DFT results

Calculations on CdC2N2Se2 in C2/c with hybrid DFT (HSE06) yield a calculated smallest direct gap of 3.457 eV.
Calculations on Ge3Si in R3m (+1% isotropic strain within the (0001) plane) with GFN1-xTB (tight binding) yield a calculated smallest direct gap of 0.438 eV.
With r2SCAN-L, we obtain for LaHfNbO6 in P-31c (+0.5% isotropic strain within the (0001) plane) a calculated smallest direct gap of 3.902 eV.
With DFT (PBEsol), we obtain for ZrTiPt2Si2 in P-4m2 (-3% biaxial strain in the (001) plane) a calculated smallest direct gap of 0.993 eV.
With hybrid DFT (HSE06), we obtain for Au2CdSiSe2Te2 in Fmm2 a calculated smallest direct gap of 0.326 eV.
Calculations on Sr2Ga2Al2TeS7 in Cm (+2.4% uniaxial strain along [100], other dimensions held) with GLLB-SC yield a calculated smallest direct gap of 4.628 eV.
Calculations on powellite (CaMoO4) (+1% isotropic strain within the (110) plane) with mBJ yield a calculated smallest direct gap of 4.303 eV. As measured, unstrained CaMoO4 (I41/a) has a band gap of 3.87 eV (powder, optical band gap).
With hybrid DFT (HSE06), we obtain for GeSiO4 in C2221 a calculated smallest direct gap of 6.447 eV.
Calculations on RbLiZnS2 in C2/c (+4.5% isotropic strain within the (100) plane) with DFT (r2SCAN) yield a calculated smallest direct gap of 2.990 eV.
Calculations on Cd3ZnS3Se in P3m1 with GLLB-SC yield a calculated smallest direct gap of 1.775 eV.
With CAM-B3LYP, we obtain for GaN in R3m (under an applied pressure of 7.5 GPa) a calculated smallest direct gap of 6.445 eV. When GaN (wurtzite, P63mc) at ambient pressure is measured, the band gap is 3.44 eV (300 K).
Calculations on RbLiMgCl4 in I4mm with DFT (PBEsol) yield a calculated smallest direct gap of 4.588 eV.
With HISS, we obtain for Na2MgGeTe4 in I-42m a calculated smallest direct gap of 1.282 eV.
Calculations on MgSnCl6 in R-3 with HISS yield a calculated smallest direct gap of 4.280 eV.
Calculations on TeS2 in C2 with HSE06+D3(BJ) yield a calculated smallest direct gap of 2.301 eV.
Calculations on Ca4TeSF4 in C2/m (using the Ca4SeSF4 cell parameters) with hybrid DFT (HSE06) yield a calculated smallest direct gap of 3.213 eV.
With PBE0, we obtain for Al2BP3 in P3m1 (at 4.5 GPa) a calculated smallest direct gap of 2.941 eV.
With hybrid DFT (HSE06), we obtain for TlInS2 in R3m a calculated smallest direct gap of 1.980 eV. When TlInS2 (layered, C2/c) is measured, the smallest direct gap is 2.58 eV (10 K, absorption and reflection spectroscopy).
With optB86b-vdW, we obtain for γ-TaNO a calculated smallest direct gap of 2.467 eV. Experiment gives TaNO (C2/m) a smallest direct gap of 2.59 eV (powder, optical).
With hybrid DFT (HSE06), we obtain for CdZn4Se4Te in R3m (-0.8% isotropic strain within the (11-20) plane) a calculated smallest direct gap of 0.675 eV, an energy relative to the unstrained cell of 1.077 meV/atom and a mean in-plane stress, positive in tension of -0.852 GPa.
Calculations on Ca4Po3Te in Pm-3m (ε_biax = +3.6% in the (001) plane, all other strains zero) with hybrid DFT (HSE06) yield a calculated smallest direct gap of 2.325 eV.
Calculations on Cd3Zn2Se4Te in Cm (under an applied pressure of 2 GPa) with AK13 yield a calculated smallest direct gap of 2.028 eV.
With mBJ, we obtain for RbY2InS4 in P-6m2 (+2% isotropic strain within the (11-20) plane) a calculated smallest direct gap of 2.830 eV.
Calculations on In2IClBr4 in P1 with HSE06+D3(BJ) yield a calculated smallest direct gap of 3.408 eV.
With AM05, we obtain for CsLi2P in R-3m (using the CsLi2As cell parameters) a calculated smallest direct gap of 0.678 eV.
Calculations on Ge2P2Te5 in P-3m1 with sX-LDA yield a calculated smallest direct gap of 0.392 eV.
With LDA (VWN), we obtain for SrIn2I4 in C2/m (at 4 GPa) a calculated smallest direct gap of 1.704 eV.
Calculations on Sc3GaN4 in Cmmm with HSE03 yield a calculated smallest direct gap of 1.359 eV.
Calculations on Cd4ZnSeTe4 in I-4m2 (-1.5% biaxial strain in the (001) plane) with r2SCAN+SOC yield a calculated smallest direct gap of 0.817 eV.
With DD-RSH-CAM, we obtain for 3R-MoSe2 in R3m (-1.2% isotropic strain within the (0001) plane) a calculated smallest direct gap of 2.027 eV. As measured, unstrained MoSe2 (P63/mmc) has a smallest direct gap of 1.42 eV (bulk).
With r2SCAN0, we obtain for LuAuTe2 in R-3m (using the ScAuTe2 cell parameters) a calculated smallest direct gap of 2.694 eV.
Calculations on AlB2N3 in Imm2 with DD-r2SCANH yield a calculated smallest direct gap of 5.558 eV.